First-principles data

- antifluorite Rb2O [Fm-3m]: LAK formation energy per atom -1.11 eV/atom; vs measured: formation enthalpy = -330 kJ/mol, or -1.14 eV/atom (antifluorite, 298 K)
- 1T-ZrS2 [P-3m1]: PBE static dielectric constant 33.0; vs measured: static permittivity = 34.5 (CdI2 type, in the basal plane, 298 K, infrared reflectance)
- orthorhombic Ni4B3 [Pnma]: HSE06+D3 unit-cell edge length a 11.715 Å, unit-cell parameter b 2.928 Å, c lattice constant 6.433 Å; vs measured: a = 11.954, b = 2.982, c = 6.568 Å (diffraction, on the paper's own axes)
- cubic Pd2HfIn [Fm-3m], single point on the r2SCAN geometry: RPA (remark: from fcc In) formation energy per atom -0.75 eV/atom
- tetragonal CaWO4: r2SCAN+rVV10 ω_max(Γ) with LO-TO splitting 927 cm^-1
- orthorhombic TbMnO3 [Pnma]: vdW-DF2 (remark: without LO-TO splitting) maximum zone-center phonon frequency (no LO-TO splitting) 593 cm^-1; vs measured: highest zone-centre phonon = 612.2 cm⁻¹ (powder, polarized micro-Raman at room temperature)
- Cr5Ge3 [I4/mcm]: AM05 unit-cell edge length a 9.188 Å, c lattice constant 4.637 Å; vs measured: a = 9.41, c = 4.78 Å (tetragonal)
- KGaSnSe4 [I222]: vdW-DF3-opt2 unit-cell edge length a 6.471 Å, unit-cell parameter b 8.094 Å, c lattice constant 8.095 Å
- tetragonal LaCuOSe [P4/nmm]: HSE06+D3 theoretical minimum direct energy gap 2.66 eV; vs measured: band gap = 2.8 eV (direct)
- minium (Pb3O4): PBEsol formation energy per atom -1.05 eV/atom; vs measured: formation enthalpy = -734.7 kJ/mol, or -1.088 eV/atom (tetragonal, 298 K)
- monoclinic LiN3 [C2/m]: revPBE rigidity modulus μ of the isotropic aggregate 10.4 GPa, isotropic Young's modulus 27.8 GPa, isotropic Poisson's ratio 0.340, stiffness matrix element C11 37.0 GPa, stiffness matrix element C12 20.3 GPa, stiffness matrix element C13 10.7 GPa
- NaCl: HSE06 (remark: without LO-TO splitting) maximum zone-center phonon frequency (no LO-TO splitting) 157 cm^-1; vs measured: NaCl (Fm-3m): highest zone-centre phonon = 164 cm⁻¹ (film, far-infrared transmission)